DFT results

tetragonal In1 Sr3 (space group P4/mmm) by r2SCAN -> formation energy from the elements -0.28 eV per atom
orthorhombic tridymite (silicon dioxide) (space group C2221) by PBEsol -> mean atomic volume 15.3 Å³ per atom; vs lab value: volume 15.08 Å³/atom (diffraction)